First-principles data

Formula; Symmetry; System; Theory; ΔEf [eV/atom]; experiment
Mg7Cd8BeTe8Se8; P1, No. 1; -; HSEsol; -0.87; -
Cu4ZrTe4; I-42m, No. 121; -; DFT-r2SCAN; -0.39; -
lanthanum orthoantimonate; Cmc21, No. 36; nonmagnetic calculation; DFT-r2SCAN; -2.57; -
Li5AlCl8; Cmmm, No. 65; -; r2SCAN+rVV10; -2.05; -
Zr2GeAsTe2; P-4m2, No. 115; -; r2SCAN+rVV10; -0.98; -
BaSr2O3; P-3m1, No. 164; -; r2SCAN+rVV10; -2.95; -
CrTi4S8; C2/m, No. 12; -; DFT-r2SCAN; -1.50; -
MoIr2; Cmcm, No. 63; -; DFT-r2SCAN; -0.32; -
dolomite CaMg(CO3)2; R-3; -; r2SCAN+rVV10; -2.37; formation enthalpy -2326.3 kJ/mol (298.15 K)
Zr3Pt3Sb4; I-43d, No. 220; -; r2SCAN+rVV10; -0.91; -
NbIrGe; Pnma, No. 62; -; DFT (LDA); -0.58; -
ZnIn2SnO6; Ibca, No. 73; -; DFT-r2SCAN; -1.78; -
Cd2ZnS3; Imm2, No. 44; -; r2SCAN+rVV10; -0.84; -
Li2ZnSnS4; I-4, No. 82; -; DFT-r2SCAN; -1.05; -
FeSi-type manganese monosilicide; -; -; DFT-r2SCAN; -0.33; formation enthalpy -14.48 kcal/mol (298 K)
Ba4Mg; C2/m, No. 12; -; DFT-r2SCAN; -0.03; -
CaZrTi2O7; P-1, No. 2; -; DFT-HSE06; -3.36; CaZrTi2O7 (zirconolite, C2/c): formation enthalpy -3713.8 kJ/mol (298.15 K, oxide melt solution calorimetry)
PrCoSbH; P4/nmm; -; DFT-r2SCAN; -0.64; -
η-Zr3Zn3O; -; -; DFT-r2SCAN; -1.07; -
Mg2Al7; P-31m; -; DFT-r2SCAN; 0.03; -
zirconium pentatelluride; Cmcm, No. 63; -; vdW-DF3-opt2; -0.48; -
Y27SbN26; Fm-3m, No. 225; -; r2SCANh; -1.85; -
Rb2LiAsO4; Cmc21, No. 36; -; DFT-r2SCAN; -1.94; -
Tl3LaO6; P21/m, No. 11; -; DFT-r2SCAN; -1.49; -
Cu2SnS3; Cc; -; B3LYP; -0.45; formation enthalpy -264 kJ/mol (from its formation enthalpy from sulphides)
Mn2Pt5Ge; Cmmm, No. 65; -; DFT-r2SCAN; -0.58; -
Mg3Pd7As4; C2/m, No. 12; -; DFT-r2SCAN; -0.52; -
terbium tritelluride; Cmcm, No. 63; -; rev-vdW-DF2; -0.96; formation enthalpy -386.7 kJ/mol (powder, 298 K, EMF of concentration cells)
Pd3AuBi6Sb2; R-3, No. 148; -; r2SCAN+rVV10; -0.18; -
Zr3SnC; Pnma; no spin; r2SCAN+rVV10; -0.70; -
Li2TeO4; P4122; -; DFT-HSE06; -1.56; -
Ti3Te2; I4/mmm, No. 139; -; vdW-DF3-opt2; -0.55; -